Compound; Symmetry; Case; Functional; Mean atomic volume [Å^3/atom]; lab value
2H-CuScO2; P63/mmc, no. 194; -; DFT-PBEsol; 12.6; volume = 12.78 Å³/atom (200 K, diffraction)
Al10 Nb1 W1; R-3, no. 148; under uniaxial strain of +1% in the [0001] direction; PET-OMat-S (machine-learned potential); 15.9; -
As2 Cd1 Sr1 Zn1; P3m1, no. 156; biaxially strained by +1% in the (0001) plane; SevenNet-l3i5 (machine-learned potential); 25.3; -
rhombohedral WS2; -; biaxially strained by -2.25% in the (0001) plane; PBE+D3(BJ); 16.8; unstrained WS2 (R3m): volume = 17.74 Å³/atom (diffraction)
Mo2 N3 Nb1; P-6m2, no. 187; biaxially strained by -0.5% in the (10-10) plane; DFT (r2SCAN); 10.2; -
B12 C2 Ga1; R-3m, no. 166; -; DFT-PBEsol; 7.8; -
As1 Sb3; R-3m, no. 166; biaxially strained by +1.5% in the (0001) plane; DFT-PBE; 30.1; -
B1 In5 N6; Cm, no. 8; -; DFT-PBE; 13.9; -